Calculated properties

* tetragonal NaTaO3 (space group P4/mbm), neutral Na vacancy, 30-atom cell: LDA calculated largest spacing between adjacent energy levels near the Fermi level 2.334 eV, calculated HOMO-LUMO energy gap ΔEHL 0.000 eV; vs experiment: undoped NaTaO3 (perovskite, Pnma): band gap = 4.0 eV (powder, diffuse reflectance)
* Si5GeN8 (space group Pm), neutral silicon self-interstitial (Si_i), 28-atom cell: PBEsol calculated largest spacing between adjacent energy levels near the Fermi level 1.747 eV, calculated HOMO-LUMO energy gap ΔEHL 0.923 eV